GaNaAsH in P6_3mc, hexagonal / SevenNet-l3i5 (machine-learned potential) / isotropic shear modulus μ (Hill approximation): 15.71 GPa / isotropic Young's modulus in the Voigt–Reuss–Hill (VRH) scheme: 40.62 GPa / C11: 70.81 GPa / C12: 30.14 GPa / C13: 15.95 GPa / C33: 42.63 GPa
Pd2TaMg in Cmmm, orthorhombic, same cell size and shape as MgZrPd2 / r2SCAN / theoretical band gap: 0.00 eV
Sn4ZnPt2 in R-3m, rhombohedral / PBEsol / formation energy per atom: -0.42 eV/atom
In4PdNi3Sr4 in Pm, monoclinic, (010) plane strained biaxially by +1% / r2SCAN (remark: doubtful) / strain energy E_s: 0.816 meV atom⁻¹
RuN3O3Br in P6_3mc, hexagonal / SevenNet-0 (machine-learned potential) (remark: doubtful: it includes the strain energy of another functional's geometry) / formation energy per atom: -0.17 eV/atom
Zn4Mg3Te7 in Cm, monoclinic / HSE06 / theoretical E_g (direct): 2.545 eV / isotropic shear modulus μ (Hill approximation): 18.49 GPa / isotropic Young's modulus in the Voigt–Reuss–Hill (VRH) scheme: 48.45 GPa / Voigt-Reuss-Hill Poisson ratio ν_VRH: 0.310 / speed of sound (longitudinal, polycrystalline): 3.783 km/s / polycrystalline transverse sound velocity: 1.984 km/s
face-centered cubic palladium, (111) plane strained biaxially by +1.5% / MEAM (force field) / volume per atom: 14.9 Å³ per atom [experiment: unstrained Pd (Fm-3m): volume = 14.75 Å³/atom (diffraction)]
InNi4La2Si3 in P-4m2, tetragonal, -3% [100] uniaxial strain / r2SCAN / D(E) averaged from about 0.2 eV below to about 0.2 eV above E_F: 0.658 states/eV per atom / strain energy E_s: 6.325 meV atom⁻¹ / tension-positive uniaxial stress: -3.606 GPa
Ru2NbTa3 in Pm, monoclinic / PBEsol / volume per atom: 16.2 Å³ per atom
LaCoInGaBi in P-1, Pmmm order / HSE06 / D(E) averaged from about 0.4 eV below to about 0.4 eV above E_F: 0.409 states/eV per atom
Al5P2AsSb2 in R3m, R3m order with 14% unlike pairs / HSE06 / lattice parameter a: 4.090 Å / unit-cell parameter c: 50.30 Å / density: 3.522 g/cm3 / average nearest-neighbor distance ⟨d_NN⟩: 2.464 Å
W5Te8 in C2/m, monoclinic / r2SCAN / lattice parameter a: 12.53 Å / b-axis lattice constant: 7.775 Å / unit-cell parameter c: 8.913 Å / density: 10.27 g/cm3 / average nearest-neighbor distance ⟨d_NN⟩: 2.683 Å / lattice parameter β (conventional cell): 133.8 °
NbSbTe in P4/nmm, tetragonal / PBEsol / density: 8.251 g/cm3 / average nearest-neighbor distance ⟨d_NN⟩: 2.911 Å / lattice parameter a: 4.171 Å / unit-cell parameter c: 7.919 Å / Nb-site bond length averaged over the 9 nearest neighbours: 2.991 Å
Ti2MnAu2CoAl2 in P-4m2 / r2SCAN (remark: doubtful) / D(E) averaged from about 0.2 eV below to about 0.2 eV above E_F: 0.492 states/eV per atom / spin polarisation near the Fermi level: 15.86 % / maximum atom-resolved spin moment: 2.371 Bohr magnetons
N (nitrogen) in P6_3/mmc, hexagonal, 0.5 GPa / rev-vdW-DF2 / energy at which optical absorption first reaches 10 per micrometre: 7.440 eV / reflectance R at λ = 589 nm: 3.416 % / refractive index at a wavelength of 589 nm: 1.453 / extinction coefficient at 589 nm: 0.000 / refractive index at a wavelength of 193 nm: 1.653 / extinction coefficient at 193 nm: 0.000 [experiment: N2 (solid) at ambient pressure: refractive index = 1.22 (at 488 nm, 60 K)]
Sc3In in Pm-3m / SCAN / D(E) averaged from about 0.2 eV below to about 0.2 eV above E_F: 1.872 states/eV per atom / Fermi-surface average of v_F: 1.786 10⁵ m/s
Mn3CrP4 in Pm, monoclinic / HSE06 / net magnetization: 0.91 μB/atom
SbNS2Cl6 in Immm, orthorhombic / PET-OMat-S+D3(BJ) (machine-learned potential) / volume per atom: 25.4 Å³ per atom [experiment: volume = 26.22 Å³/atom (diffraction)]
Tl2S (thallium(I) sulfide) in P-3m1, trigonal / LDA (remark: doubtful: it relaxed to a cell whose proportions differ from the given one's by over 8%) / B_0: 28 GPa
C4H6AuF6N2P in Pa-3, -1% uniaxial strain along [110] / rVV10 (remark: doubtful: the cell may not be fully relaxed) / strain energy E_s: 0.085 meV atom⁻¹
PbPdTi in F-43m, cubic / LDA (remark: without LO-TO splitting) / highest Γ-point phonon frequency: 212 1/cm
Cu7TlO4 in C2/m, monoclinic / rSCAN / electron band mass: 0.23 mₑ
TaZrSr2O6 in Fm-3m, cubic / PBEsol / D(E) averaged from about 0.2 eV below to about 0.2 eV above E_F: 0.191 states/eV per atom
ScNi5In2 in I4/mmm / PBEsol / volume per atom: 13.6 Å³ per atom
Fe12GaGe3 in Imm2, spins alternating (010) planes / PBEsol / density: 8.862 g/cm3 / average nearest-neighbor distance ⟨d_NN⟩: 2.456 Å
Ag2YbP2 in P-3m1, trigonal / MACE-MPA-0 (machine-learned potential) / B_0: 70 GPa
MgSiB4 in P6/mmm, hexagonal, same cell size and shape as MgAlB4 / WC / D(E) averaged from about 0.2 eV below to about 0.2 eV above E_F: 0.152 states/eV per atom
Ta3NbW2C3 in P3m1, P3m1 order with 12% unlike pairs / PBEsol / volume per atom: 13.2 Å³ per atom
Cu2Ag7 in P-31m / HSE03 / theoretical band gap: 0.00 eV
Ru2CoAl4 in P4/mmm / MACE-MPA-0 (machine-learned potential) / volume per atom: 14.3 Å³ per atom
Np2Te5 in P4_2/nmc, tetragonal / PET-OMat-S (machine-learned potential) / B_0: 56 GPa
zircon-type scandium vanadate / r²SCANh / theoretical band gap: 3.94 eV [experiment: optical gap = 3.49 eV (77 K, lowest band of the luminescence excitation spectrum)]